Computed values

ordered InP0.5As0.5 [R3m, #160] | PET-MAD-S 1.6 (machine-learned potential) | V/N: 27.0 Å^3/atom
2H-SiC [P63mc], -1.2% biaxial strain in the (10-10) plane | GFN1-xTB (tight binding) | V/N: 11.1 Å^3/atom [observed: unstrained SiC (P63mc): volume = 10.34 Å³/atom (diffraction)]
HgSeTe2Zn2 [P3m1, #156] | r2SCAN meta-GGA | V/N: 28.8 Å^3/atom
GeSSeSn [R3m, #160], at 8 GPa | r2SCAN meta-GGA | V/N: 21.0 Å^3/atom
indium yttrium aluminum nitride (In2YAl3N6) [Cm, #8] | PET-OMat-S (machine-learned potential) | V/N: 13.5 Å^3/atom
Cu2O8SSe [Amm2, #38], ε_biax = -1% in the (001) plane | DFT (PBEsol) | V/N: 11.3 Å^3/atom
sodium silver oxide (NaAgO) [I4/mmm, #139], input structure in space group I-4m2 | DFT (PBEsol) | V/N: 16.9 Å^3/atom [observed: volume = 17.43 Å³/atom (diffraction)]
strontium titanium tin oxide (Sr2TiSnO6) [P4/mmm, #123], P4/mmm-ordered, unlike-pair fraction 67% | MACE-MPA-0 (machine-learned potential) | V/N: 13.0 Å^3/atom
ordered NiSi0.25Ge0.75 [P21/m, #11], ε_biax = +1.6% in the (010) plane | PET-OMat-S (machine-learned potential) | V/N: 13.3 Å^3/atom
copper indium aluminum oxide (Cu3In2AlO6) [C2/m, #12] | SevenNet-0 (machine-learned potential) | V/N: 12.9 Å^3/atom
ordered In0.5Al0.5N [P4/mmm, #123] | DFT (PBEsol) | V/N: 10.7 Å^3/atom
ordered Ga0.375Al0.625As [P3m1, #156], ε_biax = +1.2% in the (11-20) plane | r2SCAN meta-GGA | V/N: 23.2 Å^3/atom